Simulation summary

Within HSE06 hybrid DFT, CaSnO3 (Pnma) is found to have a calculated electronic band gap of 4.2 eV. Experimentally, CaSnO3 (Pnma) has a band gap of 4.4 eV (powder, diffuse reflectance). tetragonal InAl4Sb5 (I-4m2) was studied in HSE06 hybrid DFT, where its calculated electronic band gap equals 1.6 eV. A (100)-oriented film of AuCu2Zn (thickness ≈ 8 Å, Pd substituted for the outermost Au) was studied in HSE06 hybrid DFT, where its calculated electronic band gap equals 0.0 eV. Within HSE06 hybrid DFT, the (110) face of tetragonal Rh2Pt3 (I4/mmm) (3.9 Å slab) is found to have a calculated electronic band gap of 0.0 eV.